Computed values

Within HSE06+D3, Bi₃SbSeTe₅ (No. 6) is found to have a volume of 33.0 Å³/atom.
Ga substituting for Ni (next to 4 Fe and 8 Ni) in Fe4Pt4Ni5 (P-1) (1 in 10) was studied in PBEsol, where its substitution energy equals -0.57 eV.
Within DD-RSH-CAM, an indium-on-calcium substitution in sodalite-type tetracalcium trialuminate (1 in every 8 substituted) (remark: doubtful) is found to have a theoretical widest gap near the Fermi level of 3.065 eV.
Within r2SCAN, Hf₄CoAg(110) (No. 123) (6.7 Å thin film) is found to have a density of states within about 0.2 eV of the Fermi level of 0.965 states/eV per atom, a spin polarisation near the Fermi level of 17.47 % and a largest spin moment on one atom of 1.335 μB.
The (11-20) surface of SrCaCu2P2 (P-3m1) (8.0 Å film) was studied in r2SCAN, where its ionization energy equals 3.45 eV.
Within TM, an oxygen-on-nitrogen substitution in Y₂ScAlN₄ (No. 82) (6.25% O substitution) (remark: doubtful) is found to have a net spin moment of the cell of 0.366 μB and a largest spin moment on one atom of 0.031 μB.
Nb₅V₃C₃N₅ (No. 156) was studied in PBEsol, where its density of states within about 0.4 eV of the Fermi level equals 0.511 states/eV per atom.
Within HSE03, a neutral zirconium vacancy in HfZrIr₄Zn₂ (No. 123) (32-atom supercell) is found to have a density of states within about 0.4 eV of the Fermi level of 0.260 states/eV per atom.
Within HSE06, Sr₂Cu₂ZnO₂Se₂ (No. 139) is found to have a lattice constant a of 4.063 Å, a lattice constant c of 18.50 Å, a density of 6.063 g/cm³, a mean distance to the nearest neighbour of 2.375 Å and a shortest distance between two atoms of 2.031 Å. Experimentally, it has a = 4.067, c = 18.385 Å (tetragonal Sr2Mn3Sb2O2 type, 298 K, powder X-ray diffraction).
A ruthenium-on-cobalt substitution in Co₂FeAl (No. 225) (25% Ru substitution) was studied in SCAN+rVV10, where its density of states within about 0.4 eV of the Fermi level equals 0.480 states/eV per atom, its spin polarisation near the Fermi level equals -0.16 %, its net spin moment of the cell equals 9.171 μB and its largest spin moment on one atom equals 2.932 μB.
Within r2SCAN, an aluminum-on-mercury substitution in Cd₂HgS₂Se (No. 36) (1 in every 6 substituted) is found to have a substitution energy of -1.18 eV.
Within HSE06, a (101̄0)-cut slab of Pt₃GeBi₅ (roughly 11 angstroms thick, using the ordered phase's crystallographic axes, outermost bismuth atoms replaced by tin) is found to have a theoretical band gap of 0.00 eV.
Au₆Sn₂Bi(001) (No. 15) (7.0 Å thin film) was studied in vdW-DF2, where its work function equals 4.54 eV.
Within PBEsol, CrCu₈(110) (No. 139) (10.8 Å thin film) is found to have a theoretical band gap of 0.00 eV.
Sc₄Sb₂AsTe (No. 10) was studied in HSE06, where its density of states within about 0.4 eV of the Fermi level equals 0.271 states/eV per atom.
C₂Sn₅Pb (No. 25) was studied in PET-OMat-S (machine-learned potential), where its volume equals 26.1 Å³/atom.
NbFeP (No. 62) was studied in MACE-MPA-0 (machine-learned potential), where its shear modulus (Hill average) equals 130.8 GPa, its Young's modulus (Hill average) equals 338.5 GPa, its Poisson's ratio (Hill average) equals 0.294, its longitudinal speed of sound in a polycrystal equals 7.611 km/s, its transverse speed of sound in a polycrystal equals 4.109 km/s and its elastic Debye temperature equals 583.1 K.
A neutral Hf vacancy (6-fold site) in Hf3Co4Si4 (Immm) (33-atom cell, from the pure elements) was studied in optPBE-vdW (remark: doubtful: it includes the strain energy of another functional's geometry), where its formation energy equals 3.24 eV.
MnFe₃Ni(110) (No. 107) (9.8 Å thin film) was studied in PBEsol (remark: doubtful), where its net magnetic moment equals 1.46 μB/atom.
Within PBEsol, a manganese-on-zinc substitution (site 2 of 3) in Cd₃Zn₃Se₂Te₄ (No. 156) (1 in every 9 substituted) is found to have a substitution energy of 0.94 eV.
The (010) surface of Rb2AgNbS4 (Fddd) (13.5 Å film) was studied in HSE06, where its mean distance to the nearest neighbour equals 2.580 Å, its distance between the film's outermost nuclei equals 12.51 Å and its shortest distance between two atoms equals 2.264 Å.
Within LDA, WPtCu(100) (No. 129) (6.9 Å thin film) (remark: doubtful: it includes the strain energy of another functional's geometry) is found to have a surface energy of 2.93 J/m2.
Mg₂B (No. 164) was studied in PET-MAD-S 1.6 (machine-learned potential), where its shear modulus (Hill average) equals 35.11 GPa, its Young's modulus (Hill average) equals 88.23 GPa, its elastic constant C11 equals 155.8 GPa, its elastic constant C12 equals 30.76 GPa, its elastic constant C13 equals 20.13 GPa and its elastic constant C33 equals 102.9 GPa.
Within HSE06, a carbon-on-oxygen substitution (next to 5 Hf and 1 Zr) in Hf₃ZrO (No. 1) (1 in every 6 substituted) is found to have a density of states within about 0.4 eV of the Fermi level of 0.407 states/eV per atom.
BeZnSnGeP₄ (No. 82) was studied in TASK, where its mean electron effective mass equals 0.37 m_e.
FeCo₃Ga₄ (No. 123) was studied in PET-OMat-S (machine-learned potential), where its shear modulus (Hill average) equals 70.70 GPa, its Young's modulus (Hill average) equals 186.8 GPa, its elastic constant C11 equals 224.9 GPa, its elastic constant C12 equals 153.8 GPa, its elastic constant C13 equals 142.2 GPa and its elastic constant C33 equals 237.5 GPa.
A 2D sheet of Sc₂CF₂ (No. 164) (number of layers: 2) was studied in HSE06+D3, where its cleavage energy equals 0.37 J/m2.
Sc substituting for Ta in MgTiTa (P4/nmm) (1 in 8) was studied in PBEsol, where its density of states within about 0.4 eV of the Fermi level equals 1.033 states/eV per atom.
NbV5Ni2 (P-4m2) was studied in r2SCAN, where its density equals 7.356 g/cm³, its mean distance to the nearest neighbour equals 2.406 Å, its lattice constant a equals 4.704 Å, its lattice constant c equals 4.743 Å, its mean distance from V to its 14 nearest neighbours equals 2.739 Å and its mean distance from Nb to its 14 nearest neighbours equals 2.754 Å.
MgScGa (No. 216) was studied in LDA (remark: doubtful: it includes the strain energy of another functional's geometry), where its formation energy equals -0.31 eV/atom.
Within LDA, a (100)-cut slab of Rb₂PBr₅ (slab thickness of about 12 Å, surface indexed in the ordered cell) is found to have an ionization energy of 5.69 eV.
Within WC, a hydrogen-on-oxygen substitution (site 2 of 2) in palladium sulfate (No. 15) (1 in every 32 substituted) (remark: doubtful) is found to have a theoretical widest gap near the Fermi level of 0.363 eV.